Computed values

| Formula | Symmetry | Case | Method | Result | measured |
|---|---|---|---|---|---|
| TiSnSe4 | P-3m1 | - | PBE+rVV10L | density of states within about 0.2 eV of the Fermi level 0.221 states/eV per atom | - |
| rhombohedral PbSn | R-3m | - | DFT-PBE | volume 30.0 Å³ per atom | - |
| wurtzite InP | - | +3.6% uniaxial strain along [0001] | GW (G0W0@LDA) | calculated band gap 0.96 eV | InP (P63mc): band gap = 1.42 eV (nanostructure, 300 K, photoluminescence) |
| trigonal GaAlBi2 | P3m1 | -2.4% uniaxial strain along [0001], other dimensions held | DFT (LDA) | calculated band gap 0.00 eV | - |